DFT results

We ran optB86b-vdW on bismuth tribromide (C2/m, no. 12) (+1% biaxial strain in the (001) plane, other dimensions held) and found that its calculated smallest direct gap is 2.656 eV.
We ran DD-r²SCANH on In2Se5 (I4/m, no. 87) and found that its calculated smallest direct gap is 2.251 eV.
We ran rVV10 on NaAlP2Se3S3 (P1, no. 1) and found that its calculated smallest direct gap is 2.057 eV.
When Al5As2P3 (R3m, no. 160) is calculated with DD-r²SCANH, the calculated smallest direct gap is 3.332 eV.
When FrAu2CuSe2 (C2/m, no. 12) is calculated with HSE06, the calculated smallest direct gap is 2.404 eV.
When Sc2InN3 (P-3m1, no. 164) (-3.6% biaxial strain in the (0001) plane) is calculated with HSE06, the calculated smallest direct gap is 3.011 eV.
Experiment gives ZnTe (F-43m) a band gap of 2.39 eV (2 K). We ran evGW0@r²SCAN on zinc telluride (P63mc, no. 186) and found that its calculated smallest direct gap is 2.538 eV.
When IrPS (Pmn21) is calculated with HSEsol, the calculated smallest direct gap is 2.411 eV.
When K2AsBr5 (C2) (on the lattice of K2SbBr5) is calculated with rMS-RPBEl, the calculated smallest direct gap is 2.783 eV.
We ran DD-RSH-CAM+SOC on HfTiSn2C4 (P3m1, no. 156) (-3% biaxial strain in the (11-20) plane, other dimensions held) and found that its calculated smallest direct gap is 2.051 eV.
When Cs3TaO2S2 (Imm2, no. 44) (on the lattice of Cs3VO2S2) is calculated with PBE0-1/3, the calculated smallest direct gap is 5.546 eV.
When aluminium phosphate (Cmmm, no. 65) is calculated with HSE06, the calculated smallest direct gap is 5.294 eV.